{"compound": "S4 Se6 Sn4 V1", "space_group": "P3m1", "method": "HSE06", "maximum site-projected spin moment [μ_B]": 1.336}
{"compound": "Mn1 Sb4 Se7", "space_group": "C2/m", "system": "spins parallel", "method": "HSE06", "maximum site-projected spin moment [μ_B]": 4.487}
{"compound": "VNbO4 (vanadium niobium oxide)", "space_group": "Cmm2", "system": "spins up-up-down", "method": "HSE06", "maximum site-projected spin moment [μ_B]": 1.792}
{"compound": "PrCoSi (praseodymium cobalt silicide)", "space_group": "P4/nmm", "method": "HISS", "maximum site-projected spin moment [μ_B]": 2.071}
{"compound": "plutonium trifluoride", "space_group": "P6_3/mmc", "method": "PBEsol+U+D3(BJ)-ATM", "maximum site-projected spin moment [μ_B]": 4.415}
{"compound": "K2MnS2 (potassium manganese sulfide)", "space_group": "Ibam", "system": "+1.5% uniaxial strain along [100], other dimensions held", "method": "LAK", "maximum site-projected spin moment [μ_B]": 4.370, "expt.": "unstrained K2MnS2 (orthorhombic K2MnS2 type, Ibam): ordered moment 2.279 μB (single crystal, for Mn, 4 K, single-crystal neutron diffraction)"}
{"compound": "SrIrRhO6 (strontium iridium rhodium oxide)", "space_group": "P-31m", "method": "HSE06", "remark": "doubtful: the run may have ended in a false, metastable or unconverged electronic or spin state", "maximum site-projected spin moment [μ_B]": 0.521}
{"compound": "Ti-Ta-Fe compound TiTa4Fe5", "space_group": "P4/mmm", "system": "+2.4% biaxial strain in the (001) plane, other dimensions held", "method": "PBEsol", "maximum site-projected spin moment [μ_B]": 1.197, "mean in-plane stress σ_∥ (positive = tensile) [GPa]": 11.03}
{"compound": "CdCr2VO6", "space_group": "R3", "method": "r2SCAN", "maximum site-projected spin moment [μ_B]": 2.606}
{"compound": "LaFeO3", "space_group": "R-3c", "system": "spins up-up-down-down", "method": "HSE12s", "maximum site-projected spin moment [μ_B]": 4.255, "expt.": "LaFeO3 (orthorhombic perovskite, Pnma): ordered moment 4.6 μB (for Fe)"}
{"compound": "Na2UF6", "space_group": "Immm", "method": "r2SCANh", "maximum site-projected spin moment [μ_B]": 1.980}
{"compound": "cubic perovskite strontium ferrate(IV)", "space_group": "Pm-3m", "system": "spins parallel", "method": "r2SCAN", "maximum site-projected spin moment [μ_B]": 3.313, "expt.": "SrFeO3 (Pm-3m): ordered moment 2.96 μB (for Fe, at 2 K, by neutron diffraction, on a single crystal)"}